{"formula": "LiMgGaF6", "sg": "P42nm", "xc": "r²SCAN+rVV10", "magnetic moment per atom [μB/atom]": 0.0}
{"formula": "Sr8VMn15Sb16", "sg": "Cm", "xc": "r²SCAN+rVV10", "magnetic moment per atom [μB/atom]": 0.1}
{"formula": "L21 ScPd2Al", "xc": "r2SCAN", "magnetic moment per atom [μB/atom]": 0.0}
{"formula": "Ni7Ru", "sg": "Fm-3m", "xc": "r2SCAN", "magnetic moment per atom [μB/atom]": 0.9}
{"formula": "CsMo3Te3", "sg": "P63/m", "xc": "r²SCAN+rVV10", "magnetic moment per atom [μB/atom]": 0.0}
{"formula": "MnNb4S8", "sg": "P63/mmc", "xc": "r2SCAN", "magnetic moment per atom [μB/atom]": 0.3, "expt.": "net moment = 0.323 μB/atom (at 2 K, by magnetometry, on a single crystal)"}
{"formula": "Zn2FeTi2Sb(PO4)6", "sg": "P1", "xc": "r²SCAN+U", "remark": "the magnetic order is undecided", "magnetic moment per atom [μB/atom]": 0.1}
{"formula": "Ir3Ge2", "sg": "Cmcm", "xc": "r2SCAN", "magnetic moment per atom [μB/atom]": 0.0}